Crystal  Symmetry  System  Theory  Theoretical smallest valence-to-conduction band gap at the same k-point [eV]  expt.
GaAl4BN6  Cm  under an applied pressure of 3 GPa  HSE06@PBE  4.862  -
SrAl2TiO6  R32  at 5 GPa  DFT (r2SCAN)  2.198  -
WMo2S4TeSe  -  freestanding sheet, isotropic in-plane strain of -1.5%  PBE0@PBE  3.115  -
Mo2SSe2Te  P3m1  at 8 GPa  GW (G0W0@PBE)  1.364  -
wurtzite CdS  -  -  RPBE  1.410  band gap 2.4 eV (greenockite)
wurtzite BAs  -  (0001) in-plane biaxial strain of +1%  HSE06@PBE  2.608  unstrained BAs (zinc blende, F-43m): smallest direct gap 4.12 eV (300 K, spectroscopic ellipsometry)
hexagonal BN  -  under an applied pressure of 6 GPa  DFT (LDA)  2.728  BN (hexagonal (layered), P63/mmc): smallest direct gap 6.42 eV (film, 300 K, photocurrent excitation spectroscopy)
Ir2Pb2O7 pyrochlore  -  (111) in-plane biaxial strain of +2%  HSE06@PBE  0.627  -
BeZnSeTe  Pmm2  +3.6% (100) biaxial strain, out-of-plane dimension fixed  HSE06@PBE  1.883  -
In2PAs  Pmn21  +1.5% shear strain between [010] and [001]  DFT (r2SCAN)  0.542  -
W2Mo2S7Se  P3m1  -  HSE06@PBE  2.029  -
GaInO3  R3c  (0001) in-plane biaxial strain of +3%  HSE06@PBE  2.615  unstrained GaInO3 (β-Ga2O3 type, C2/m): band gap 3.3 eV (approximate)